According to r2SCAN+D3, barium-I has a unit-cell parameter a of 5.019 Å. Measurements on Ba (Im-3m) find a = 5.02 Å (bcc, 298 K).
According to optB88-vdW, Th₂S₃ (thorium sesquisulfide) in Pnma, No. 62 has an enthalpy of formation of -2.12 eV atom⁻¹. Experiment gives it a formation enthalpy of -258.6 kcal/mol (298 K, solution calorimetry).
According to BLYP, cesium yttrium cadmium selenide (CsYCdSe₃) in Cmcm, No. 63 has a mean atomic volume of 35.4 A^3/atom. Measurements on CsYCdSe3 (Cmcm) find a volume of 30.91 Å³/atom (153 K, diffraction).
According to BLYP, Ir₂S₃ (iridium(III) sulfide) in Pbcn, No. 60 has a theoretical bandgap of 0.58 eV.
At the r2SCAN+DMFT at 600 K, paramagnetic level, perovskite lanthanum rhodate (at the r2SCAN geometry) shows a theoretical bandgap of 2.00 eV. When LaRhO3 (Pnma) is measured, the band gap is 1.35 eV.
At the vdW-DF3-opt2 level, orthorhombic silicon diselenide in Ibam, No. 72 shows a mean atomic volume of 27.2 A^3/atom. In experiments on it, the volume is 28.28 Å³/atom (diffraction).
According to HSE06 with spin-orbit coupling, Cs2TeI6 in Fm-3m (on the r2SCAN+rVV10 structure) has a theoretical min. direct gap of 1.84 eV.
According to GGA-PBEsol, elpasolite cesium silver antimony chloride has an enthalpy of formation of -1.35 eV atom⁻¹.
At the PBE0 level, euclase (BeAlSiO₄(OH)) shows a theoretical bandgap of 8.28 eV.
At the revPBE+D3 level, Ca2ZnSi2O7 in P-421m shows a unit-cell parameter a of 7.834 Å and a c of 5.011 Å. Experiment gives Ca2ZnSi2O7 (P-421m) a = 7.87, c = 5.01 Å (melilite type, tetragonal).
According to MS2, Nb2CAs MAX phase in P63/mmc (remark: the same as without the splitting, since it is a metal in MS2) has a maximum phonon frequency at Γ with the non-analytical term correction of 625 cm-1.
At the r2SCANh level, rhombohedral S in R-3 shows a θ_Debye of 167 K. Experimentally, S (α, orthorhombic, Fddd) has a Debye temperature of 527 K (298 K).
At the HSE06+D3 level, scheelite-type barium molybdate shows an enthalpy of formation of -2.58 eV atom⁻¹. As measured, BaMoO4 (I41/a) has a formation enthalpy of -370 kcal/mol (298 K).
At the PBE0 level, cubic barium yttrium tantalate shows a theoretical min. direct gap of 5.75 eV. Measurements on it find a band gap of 4.6 eV (powder, diffuse reflectance).
At the optB88-vdW level, Magnéli phase tetravanadium heptoxide shows a local spin moment on V of 1.25 μB.
According to G0W0 from r2SCAN, NiO in Fm-3m (on the r2SCAN+U structure) has a theoretical bandgap of 3.66 eV. When it is measured, the band gap is 4.2 eV (rocksalt).
According to vdW-DF2, tetragonal zircon BiVO4 in I41/amd has an enthalpy of formation of -2.25 eV atom⁻¹.
At the r2SCAN+D3 level, CdCl₂ (cadmium chloride) in R3̄m, No. 166 shows a maximum phonon frequency at Γ with the non-analytical term correction of 237 cm-1.
At the HSE level, ScSI in Pmmn, No. 59 shows a mean atomic volume of 32.8 A^3/atom.
At the BEEF-vdW level, tetragonal titanium beryllide shows a net magnetization of 0.00 μB per atom.
At the r²SCAN level, Ni₃Si (trinickel silicide) in Pm3̄m, No. 221 shows an E_coh of 5.08 eV atom⁻¹.
At the r2SCAN+D3 level, magnesite (magnesium carbonate) shows an ε(0) of 6.4. In the lab, it shows a static permittivity of 8.1 (298 K).
According to GGA-PBE, orthorhombic zinc monoantimonide has a mean atomic volume of 25.2 A^3/atom. In experiments on ZnSb (Pbca), the volume is 24.41 Å³/atom (diffraction).
At the PBE+D3 level, titanium silicon carbide MAX phase shows a net magnetization of 0.00 μB per atom.